Computed values

PtCoMgSi2 in C2/m ((1,1) superlattice) was studied in PET-OMat-S (machine-learned potential), where its volume per atom equals 15 Å³ per atom.
tetragonal rutile SnO2 was studied in r2SCAN, where its polycrystalline shear modulus in the Voigt-Reuss-Hill approximation equals 98.85 GPa, its isotropic Young's modulus in the Voigt–Reuss–Hill (VRH) scheme equals 256.0 GPa, its elastic stiffness c11 equals 256.3 GPa, its elastic stiffness c12 equals 175.8 GPa, its elastic stiffness c13 equals 151.2 GPa and its elastic stiffness c33 equals 436.1 GPa. As measured, it has a shear modulus of 101.8 GPa (rutile), a Young's modulus of 263 GPa (298 K), a C11 of 262 GPa (single crystal, ultrasonic pulse superposition), a C12 of 177.2 GPa (single crystal), a C13 of 155.5 GPa (cassiterite (rutile structure), 298 K) and a C33 of 449.6 GPa (single crystal).